DFT results

| crystal | symmetry | case | theory | remark | result | measured |
|---|---|---|---|---|---|---|
| orthorhombic ScNbSi2 | Pmn2_1, No. 31 | - | PBE | - | cell parameter a 3.686 Å; b 6.951 Å; unit-cell edge length c 5.172 Å; ρ 4.862 g/cm3; avg. NN distance rNN 2.540 Å; minimum interatomic distance 2.424 Å | - |
| WMoO6 | Pmc21 | sheet, 1 layer | LAK | doubtful | E_vac − E_VBM 9.11 eV | - |
| monoclinic HgP4(010) surface | P2_1/c, No. 14 | film 10.4 angstroms in thickness | PBE0@PBE | - | calculated electronic band gap 1.75 eV | - |
| monoclinic IrPtGeSi(010) surface | P2_1/m, No. 11 | film 3.6 angstroms in thickness | PBEsol | - | E_surf 1.39 J/m^2 | - |
| monoclinic Al2GaSb3 | Cc, No. 9 | - | PBE | - | calculated electronic band gap 0.60 eV | - |
| monoclinic W3MoSeS5Te2 | Pm, No. 6 | - | PBE+D3(BJ) | - | harmonic average of the effective mass of holes over crystal directions 0.898 m_e; W3MoS6Te2–W3MoSe6Te2 mixing energy (Pm endmembers as reference) 0.420 meV atom⁻¹ | - |
| tetragonal LaOI | P4/nmm, No. 129 | - | PBE+D3(BJ) | - | ε(0) 13.1 | - |
| cubic Fe7Co | Im-3m, No. 229 | Mn_Co, 1 of 4 replaced | PBEsol | - | cell parameter a 5.583 Å; average distance from the dopant site to its 8 nearest neighbors 2.408 Å; relative change in volume per atom -0.511 % | - |
| Cd4Hg2S5Se | Cm | - | PBEsol | - | cell parameter a 15.36 Å; b 4.164 Å; unit-cell edge length c 9.905 Å | - |
| BiGaO3 | R3c | - | r2SCAN | - | calculated electronic band gap 3.51 eV | - |
| orthorhombic YNi2Rh3 | Cmmm, No. 65 | - | PBE | - | electronic DOS in a window of about ±0.4 eV centered on the Fermi energy 1.422 states/eV per atom | - |
| Sb4Se3Te3 | Cm | sheet, 3 layers | r²SCAN+rVV10 | doubtful | E_vac − E_VBM 4.62 eV | - |
| orthorhombic Ta2NbSi6 | C222, No. 21 | neutral Si_Ta, 36-atom cell, chemical potentials of the pure elements | r²SCAN+rVV10 | doubtful: it includes the strain energy of another functional's geometry | E_form 4.78 eV | - |
| 2H graphite (C) | - | free-standing 2D crystal, 2 layers thick | LDA | - | cleaving energy 0.17 J/m^2 | - |
| orthorhombic ZrPtSi(001) surface | Pnma, No. 62 | film 15.1 angstroms in thickness | LDA | - | electron work function 3.78 eV | - |
| orthorhombic HgSO4(100) surface | Pmn2_1, No. 31 | film 6.6 angstroms in thickness | HSEsol | - | calculated electronic band gap 3.40 eV | bulk HgSO4 (Pmn21): band gap 4.13 eV (298 K, UV-Vis-NIR transmittance) |
| MgBi2TiO6 | R-3 | - | PBEsol | - | cell parameter a 5.634 Å; unit-cell edge length c 13.32 Å; ρ 7.977 g/cm3; avg. NN distance rNN 2.055 Å; minimum interatomic distance 1.959 Å | - |
| hexagonal IrRhPt6 | P-6m2, No. 187 | neutral O_i, 24-atom cell, chemical potentials of the pure elements | PBE | doubtful: it includes the strain energy of another functional's geometry | E_form 2.04 eV | - |
| Cu2NiSn | Pmn21 | (100) surface, 8.5 Å film | PBE | - | electron work function 4.49 eV | - |
| SnSSe | P3m1 | neutral Se-on-Sn antisite (next to 6 Se), 36-atom cell, from the pure elements | PBE+D3(BJ) | - | E_form 1.46 eV | - |
| orthorhombic TiNb2MoSi8 | C222, No. 21 | In_Si (next to 1 Mo, 3 Nb, 9 Si and 1 Ti), 1 of 16 replaced | rev-vdW-DF2 | - | electronic DOS in a window of about ±0.4 eV centered on the Fermi energy 0.376 states/eV per atom | - |
| PtSn4 | Ccce | (001) surface, 6.5 Å film | PET-MAD-S 1.6 (machine-learned potential) | - | E_surf 0.62 J/m^2 | - |
| NiRuSi4 | P4/mmm | - | PBE | - | ρ 5.285 g/cm3; avg. NN distance rNN 2.375 Å; average distance from Ni to its 8 nearest neighbors 2.360 Å; average distance from Ru to its 8 nearest neighbors 2.451 Å | - |
| orthorhombic TiGeSi(100) surface | Fdd2, No. 43 | film 3.7 angstroms in thickness | r2SCAN | - | electron work function 4.03 eV | - |